First-principles data

DFT (PBEsol) predicts that ZrTiCu2 (Amm2) (-0.8% biaxial strain in the (100) plane) has a density of states N(E) averaged over approximately EF ± 0.2 eV of 1.194 states/eV per atom, an average Fermi velocity of 1.872 10⁵ m/s, a total energy per atom referenced to zero strain of 1.508 meV per atom and a mean biaxial stress (tension positive) of -1.470 GPa.
DFT (PBEsol) predicts that CaScBiTe2Se2 (P2/m) has a minimum optical phonon frequency ω_min at the Γ point (imaginary modes negative) of 46.91 cm-1.
HSE06@PBE predicts that AgHgAsS3 (Cc) (+0.8% isotropic strain within the (010) plane) has a computed minimum vertical band gap of 2.322 eV. As measured, unstrained AgHgAsS3 (Cc) has an optical gap of 1.9 eV (at an unstated temperature).
DFT (PBEsol) gives MnFe2Al intermetallic (I4/mmm) (pressurized to 6 GPa) a cell length a of 3.927 Å, a c-axis lattice parameter of 5.542 Å, a mass per unit volume of 7.524 g cm⁻³, a mean nearest-neighbor separation of 2.403 Å, a distance from manganese to the closest atom in its first coordination shell of 2.403 Å and a maximum first-shell bond length around manganese of 2.403 Å.
r²SCAN+rVV10 gives RuRh intermetallic (P3m1) a computed energy band gap of 0.00 eV.
DFT (PBE) gives LiCu3 intermetallic (I4/mmm) (-0.5% isotropic strain within the (110) plane) a density of states N(E) averaged over approximately EF ± 0.2 eV of 0.309 states/eV per atom, an average Fermi velocity of 8.882 10⁵ m/s, a total energy per atom referenced to zero strain of 0.377 meV per atom and a mean biaxial stress (tension positive) of -0.882 GPa.
DFT (PBEsol) predicts that SnGeS3Se (P1) (-1.5% biaxial strain in the (001) plane) has a total energy per atom referenced to zero strain of 0.414 meV per atom and a mean biaxial stress (tension positive) of -0.144 GPa.
GFN1-xTB (tight binding) gives titanium niobium nitride (Ti5NbN6) (P-3m1) a minimum optical phonon frequency ω_min at the Γ point (imaginary modes negative) of 72.83 cm-1.
DFT (PBE) predicts that LiOsO3 (R-3c) (+1.5% biaxial strain in the (10-10) plane) has an atomic volume of 10.3 Å3/atom.
LDA+SOC predicts that WMoS4 (P-6m2) (+3% biaxial strain in the (0001) plane) has an electron band mass of 0.60 m_0.
DFT (PBE) predicts that GeTiO4 (P-421m) (on the lattice of HfTiO4) has a mh* (harmonic average over directions) of 2.032 m_0.
DFT-LDA gives GeHfO4 (P6_3mc) an electron band mass of 0.70 m_0.
DFT (PBEsol) gives lead telluride (PbTe) (Cmcm) an atomic volume of 34.0 Å3/atom. Experimentally, PbTe (Fm-3m) has a volume of 33.90 Å³/atom (diffraction).
DFT (PBE) predicts that indium phosphide (InP3) (R-3m) (remark: doubtful) has a density of states N(E) averaged over approximately EF ± 0.2 eV of 0.137 states/eV per atom.
DFT (PBEsol) gives Ag2CuSn3 intermetallic (P6_3/mmc) a density of states N(E) averaged over approximately EF ± 0.4 eV of 0.335 states/eV per atom.
GFN1-xTB (tight binding) gives AlB5P6 (Amm2) (pressurized to 0.5 GPa) a density of states N(E) averaged over approximately EF ± 0.4 eV of 0.098 states/eV per atom.
MACE-MPA-0 (machine-learned potential) predicts that HfSnSi2O8 (I-4m2) (-0.5% strain applied along the [001] axis) has an atomic volume of 11.0 Å3/atom.
LDA (VWN) predicts that GeIn3SbSe7 (P3m1) has a computed energy band gap of 0.00 eV.
DFT (PBE) gives ordered Sc0.5Ga0.5N (P4/mmm) (+1.6% uniaxial deformation along [110], cell otherwise fixed) a total energy per atom referenced to zero strain of 2.684 meV per atom and a uniaxial stress (tension positive) of 4.832 GPa.
revTPSS gives WSeTe (P-6m2) (remark: doubtful: it includes the strain energy of another functional's geometry) a heat of formation of -0.30 eV/atom.
DFT (PBEsol) predicts that InAl5Sb6 (C222) has a cell length a of 6.225 Å, a cell length b of 18.66 Å, a c-axis lattice parameter of 6.225 Å, a mass per unit volume of 4.502 g cm⁻³, a mean nearest-neighbor separation of 2.682 Å and a distance from aluminum to the closest atom in its first coordination shell of 2.668 Å.
GFN1-xTB (tight binding) predicts that InGaAl3P5 (Imm2) has an atomic volume of 22.5 Å3/atom.
DFT (PBE) gives B3 ZnO (-1.5% isotropic strain within the (111) plane) a total energy per atom referenced to zero strain of 4.063 meV per atom and a mean biaxial stress (tension positive) of -3.562 GPa.
DFT (PBEsol) gives MnCoPtNi intermetallic (Pmmm) (-2.25% biaxial strain parallel to (100), zero out-of-plane strain) an average Fermi velocity of 2.709 10⁵ m/s, a spin polarization near EF of 37.59 %, a largest on-site spin moment of 2.659 Bohr magnetons and a mean biaxial stress (tension positive) of -13.59 GPa.
PBE+D3(BJ) predicts that WSSe (P3m1) has a heat of formation of -0.74 eV/atom.
PET-MAD-S 1.6 (machine-learned potential) gives calcium fluoride (CaF2) (Fm-3m) an atomic volume of 13.5 Å3/atom. Experimentally, it has a volume of 13.50 Å³/atom (100 K, diffraction).
DFT-LDA gives SnSSe (C2/m) (-1% strain applied along the [010] axis) a total energy per atom referenced to zero strain of 0.788 meV per atom and a uniaxial stress (tension positive) of -1.064 GPa.
DFT (PBE) gives rutile TiO2 a stiffness matrix element C13 of 146.9 GPa, a stiffness matrix element C33 of 471.4 GPa, a stiffness matrix element C44 of 114.8 GPa, a Poisson's ratio (Hill) of 0.276, a longitudinal sound speed in the polycrystalline material of 9.232 km/s and a transverse sound velocity vt of the polycrystalline aggregate of 5.133 km/s. Measurements on it find a C13 of 149 GPa (rutile, single crystal, 293 K), a C33 of 480 GPa, a C44 of 120 GPa (rutile, single crystal), a Poisson's ratio of 0.278 (rutile), a longitudinal speed of sound of 9.26 km/s (rutile, polycrystal, Hill average from single-crystal data) and a transverse speed of sound of 5.137 km/s (rutile, single crystal, 298 K, Hill average from single-crystal constants, ultrasonic pulse).
PBE+D3 predicts that GeO2 (I41/amd) has a relative energy vs. the P6222 polymorph of -99.27 meV per atom.
MACE-MPA-0 (machine-learned potential) predicts that ordered ScIn0.5Ga0.5O3 (R3) (remark: without LO-TO splitting) has a highest Γ-point phonon frequency of 612 cm-1.
DFT (PBEsol) predicts that ordered Mg0.5Cd0.5Te0.25Se0.75 (R3m) has a computed energy band gap of 0.78 eV.
DFT (PBE) gives Ge2Al2S5 (P-3m1) (remark: doubtful) a density of states N(E) averaged over approximately EF ± 0.2 eV of 0.035 states/eV per atom.